Simulation summary

[DFT-PBEsol] InS [Fm-3m]: atomic volume = 21.8 Å3/atom; vs measured: InS (Pnnm): volume 23.29 Å³/atom (diffraction)
[GFN1-xTB (tight binding)] ZrSi₅N₈ [Pm]: atomic volume = 12.0 Å3/atom
[DFT-PBEsol] InNaI₂O₆ [Pc]: atomic volume = 21.5 Å3/atom
[PET-MAD-S 1.6 (machine-learned potential)] CdK₄As₂ [R-3m]: atomic volume = 38.4 Å3/atom; vs measured: volume 38.42 Å³/atom (diffraction)